Computed values

When monoclinic Fe3Ni3C2 (C2) is calculated with PET-OMat-S (machine-learned potential), the bulk modulus is 216 GPa.
We ran PET-OMat-S (machine-learned potential) on trigonal CdHgZnS3 (P3m1) and found that its bulk modulus is 55 GPa.
We ran PBEsol on cubic TiSi (titanium monosilicide) (Fm-3m) and found that its bulk modulus is 123 GPa.
When monoclinic YAlSi2O7 (C2/m) is calculated with MACE-MPA-0 (machine-learned potential), the bulk modulus is 139 GPa.
When rhombohedral ordered Al0.25Ga0.75Sb0.25P0.75 (R3m) is calculated with GFN1-xTB (tight binding), the bulk modulus is 68 GPa.
When trigonal Ti2V3MoN6 (P3m1) is calculated with GFN1-xTB (tight binding) (remark: doubtful: it relaxed to a cell whose proportions differ from the given one's by over 8%), the bulk modulus is 205 GPa.
We ran MACE-MPA-0 (machine-learned potential) on rhombohedral Ru2CoNi2Si10 (R3m) and found that its bulk modulus is 161 GPa.
We ran PET-OMat-S (machine-learned potential) on trigonal PbSi3Ge4 (P3m1) and found that its bulk modulus is 57 GPa.
When Cu3Au-type HfIr3 is calculated with PET-OMat-S (machine-learned potential), the bulk modulus is 271 GPa. In experiments on HfIr3 (Pm-3m), the bulk modulus is 279 GPa (powder, high-pressure X-ray diffraction).
When WV2 (Fd-3m) (on the lattice of TaV2) is calculated with PBE, the bulk modulus is 182 GPa.
We ran PBE on orthorhombic Ge (germanium) (Cmcm) and found that its bulk modulus is 49 GPa. As measured, Ge (diamond, Fd-3m) has a bulk modulus of 75 GPa (single crystal, adiabatic).
We ran PET-MAD-S 1.6 (machine-learned potential) on tetragonal ordered Cd0.5Zn0.5Se (P-4m2) and found that its bulk modulus is 54 GPa.
We ran PET-MAD-S 1.6 (machine-learned potential) on monoclinic ordered HgS0.75Te0.25 (Cm) and found that its bulk modulus is 47 GPa.
When hexagonal ordered KCd0.5Zn0.5P (P-6m2) is calculated with PET-MAD-S 1.6 (machine-learned potential), the bulk modulus is 39 GPa.
We ran MACE-MPA-0 (machine-learned potential) on monoclinic HfZrIrP (Pm) and found that its bulk modulus is 163 GPa.
When tetragonal PbFe2SnO6 (P4/mmm) is calculated with MACE-MPA-0 (machine-learned potential), the bulk modulus is 164 GPa.